First-principles data

* tungsten triselenide (P6/mmm): LDA (remark: doubtful: it includes the strain energy of another functional's geometry) formation energy 0.23 eV/atom
* Si5C3 (P-43m), +3% (001) biaxial strain: PBE calculated band gap 0.00 eV
* RhBi2 (P21/c), +1.5% biaxial strain in the (001) plane: SevenNet-0 (machine-learned potential) volume 25.6 Å³/atom [measured: unstrained RhBi2 (P21/c): volume 24.14 Å³/atom (diffraction)]
* Mg3Zn5O8 (Pm): PBEsol formation energy -1.95 eV/atom
* C5Si (P3m1), (0001) biaxial strain, ε∥ = +1.5%, ε⊥ = 0: PET-OMat-S (machine-learned potential) energy relative to the unstrained cell 7.234 meV/atom, mean in-plane stress, positive in tension 10.29 GPa
* hexagonal-diamond germanium: vdW-DF-cx shear modulus (Hill average) 40.07 GPa, Young's modulus (Hill average) 98.83 GPa, elastic constant C11 120.7 GPa, elastic constant C12 37.23 GPa, elastic constant C13 22.71 GPa, elastic constant C33 149.7 GPa [measured: Ge (Fd-3m): shear modulus 56.46 GPa, Young's modulus 133 GPa (single crystal, 298 K, whisker, along its axis)]
* Mg2Co3Ni3C2 (P-4m2): MACE-MPA-0 (machine-learned potential) lowest optical phonon at the zone centre (negative if imaginary) 93.00 cm⁻¹
* LaSc2S4I (P4/mmm): PBE bulk modulus 52 GPa